Calculated properties

1. Ti3TaSi4 (Pmmm): DFT (LDA) V/N 14 A^3/atom
2. trigonal tin dioxide (P3221, no. 154): GLLB-SC calculated energy gap 4.1 eV; vs experimental value: SnO2 (rutile, P42/mnm): band gap 3.5 eV
3. In3Te4 (Fd-3m): DFT (r2SCAN) E_f -0.4 eV/atom
4. In2Ga3AlAs6 (Cm): DFT-PBEsol E_f -0.3 eV/atom
5. trigonal InAl2As3 (P3m1, no. 156), -2% biaxial strain in the (0001) plane: GLLB-SC calculated energy gap 1.7 eV
6. Li2FeO3 (Cmc21), +2% biaxial strain in the (100) plane, other dimensions held: DFT (r2SCAN) maximum site-projected spin moment 3.076 μ_B
7. monoclinic Ge9C (Cm, no. 8), +1.5% biaxial strain in the (010) plane: GFN1-xTB (tight binding) calculated energy gap 0.0 eV
8. NaNbSe2 (P63/mmc), +1.2% biaxial strain in the (0001) plane: DFT (LDA) reciprocal of the direction-averaged inverse hole effective mass 0.730 m_e
9. trigonal AlNO4 (P3121, no. 152): DFT-PBEsol (remark: doubtful: it includes the strain energy of another functional's geometry) E_f -1.0 eV/atom
10. trigonal CdZn3S2Se2 (P3m1, no. 156), -2.4% uniaxial strain along [1-100]: SevenNet-0+D3(BJ) (machine-learned potential) E(ε) − E(0) 2.251 meV atom⁻¹, σ (uniaxial, tension positive) -1.330 GPa
11. VTaNbC3 (C2/m), C2/m order with 67% unlike pairs: DFT-PBE density of states N(E) averaged over approximately EF ± 0.4 eV 0.400 states/eV per atom
12. tetragonal ThBi2 (P4/nmm, no. 129), at 2 GPa: r²SCAN+SOC density of states N(E) averaged over approximately EF ± 0.2 eV 0.395 states/eV per atom
13. tetragonal CaCdO2 (P4/mmm, no. 123), +3.6% biaxial strain in the (001) plane: LAK lowest optical phonon frequency at Γ (imaginary shown as negative) 126.3 cm⁻¹
14. hexagonal ordered Cd0.5Mg0.5 (P-6m2, no. 187), on the lattice of CdZn: DFT (r2SCAN) density of states N(E) averaged over approximately EF ± 0.2 eV 0.273 states/eV per atom, average band velocity magnitude at EF 12.32 10⁵ m/s
15. tetragonal ordered NiS0.5Se0.5 (P4mm, no. 99): PBE+D3(BJ) crystal density 5.759 g/cm^3, average distance from each atom to its closest neighbor 2.233 angstrom, cell parameter a 3.740 angstrom, c-axis lattice parameter 4.708 angstrom, average distance from the Ni site to its 8 nearest neighbors 2.456 angstrom
16. ZnLu2S4, two-dimensional structure: DFT-PBEsol (remark: doubtful: the smearing may have much effect on the result) calculated energy gap 0.3 eV
17. cubic LiCo3C (Pm-3m, no. 221): LAK density of states N(E) averaged over approximately EF ± 0.2 eV 0.329 states/eV per atom, spin polarisation of the electronic states near the Fermi level -15.54 %, maximum site-projected spin moment 1.882 μ_B
18. cubic sodium disulfide (Pm-3m, no. 221): DFT-PBE V/N 20 A^3/atom; vs experimental value: NaS (R-3m): volume 26.23 Å³/atom (diffraction)
19. HfMoTi2O8 (Cmmm): DFT-PBEsol E_f -2.8 eV/atom
20. tetragonal BaY2Ta2O9 (I4/mmm, no. 139), at 4 GPa: DFT-PBEsol electron effective mass 0.41 m_e
21. Cd3ZnTe2Se2 (Pm): Stillinger-Weber (force field) V/N 29 A^3/atom
22. cubic HfPtSi (F-43m, no. 216), +3% uniaxial strain along [001]: GW (G0W0 from PBE) calculated energy gap 1.5 eV
23. MnPtAgGa (F-43m): MACE-MPA-0 (machine-learned potential) elastic stiffness constant C11 135.0 GPa, elastic stiffness constant C12 138.1 GPa, elastic stiffness constant C44 64.15 GPa
24. β-tin Ge (I41/amd): GFN1-xTB (tight binding) (remark: without LO-TO splitting) maximum zone-center phonon frequency (no LO-TO splitting) 75 cm⁻¹; vs experimental value: Ge (diamond type, Fd-3m): highest zone-centre phonon 301 cm⁻¹ (Raman scattering)